## Cd2Zn3S3Se2 (R3m), (11-20) surface, 3.9 Å film
DFT (LDA) results
E_vac − E_VBM: 6.16 eV

## orthorhombic HfTiCrN3 (Imm2, orthorhombic), (010) slab, 8.6 Å film
DFT-r2SCAN results
avg. NN distance rNN: 2.089 angstrom
slab thickness between the outermost nuclei: 6.653 angstrom
minimum interatomic distance: 2.008 angstrom

## rhombohedral GaAl2InO6 (R3, rhombohedral)
DFT-HSE06 results
remark: doubtful: it includes the strain energy of another functional's geometry
formation energy referenced to the R3 phases of InAl3O6 and InGa3O6: 11.68 meV per atom

## VTiO4 (Cmmm), (010) surface, 6.5 Å film
DFT-PBE results
electron affinity (EA): 5.32 eV

## cubic ZnMg3O4 (Pm-3m, cubic)
DFT-PBE results
volume: 9.9 A^3/atom

## cubic CdSe (F-43m, cubic)
MACE-MPA-0 (machine-learned potential) results
volume: 30.3 A^3/atom
observed: CdSe (P63mc): volume = 28.05 Å³/atom (diffraction)

## TaNbN2 (Pm), neutral Ta vacancy (site 3 of 3), 24-atom cell, from the pure elements
DFT-PBE results
formation energy E_f: 4.05 eV

## trigonal AlGa3P4 (P3m1, trigonal), neutral antisite Al on the Ga sublattice (Al_Ga) (site 3 of 3), 32-atom cell
DFT-PBEsol results
average outward displacement of the defect's nearest neighbors: 0.004 angstrom
largest host-atom relaxation distance: 0.005 angstrom

## hexagonal NbB2, (10-11) slab, 4.2 Å film
DFT-r2SCAN results
WF: 4.56 eV
observed: NbB2 (P6/mmm): work function = 4.07 eV (298 K)

## monoclinic Al2GaScN4 (Pm, monoclinic), neutral N vacancy (V_N) (next to 1 Al, 1 Ga and 2 Sc), under +3% of biaxial strain in the (010) plane ({11-20} on the underlying hexagonal axes), 32-atom cell
DFT-PBE results
theoretical widest band gap in the vicinity of the Fermi level: 1.247 eV
theoretical energy gap between occupied and unoccupied states: 0.327 eV

## trigonal Cd3S2Se (P3m1, trigonal), neutral Cd interstitial (Cd_i), 36-atom cell, from the pure elements
PET-OMAD-S (machine-learned potential) results
formation energy E_f: 1.90 eV

## rhombohedral MoS2, 2D sheet, 4 layers
DFT (LDA) results
theoretical smallest direct gap: 1.554 eV

## rhombohedral RbCsI2 (R-3m, rhombohedral), (11-20) slab, 8.1 Å film
revPBE results
electron affinity (EA): 0.96 eV

## orthorhombic SnGeSi6O16 (Immm, orthorhombic)
HSE06@PBE results
theoretical band gap: 5.63 eV

## orthorhombic BiInAuCo (Pmn21, orthorhombic), (010) slab, 14.2 Å film
DFT-PBEsol results
WF: 4.20 eV

## rhombohedral Ti2N2ClBr (R3m, rhombohedral), Se replacing Cl (Se_Cl), 1 in 4
DFT (LDA) results
remark: doubtful: it includes the strain energy of another functional's geometry
substitution energy E_sub: 2.67 eV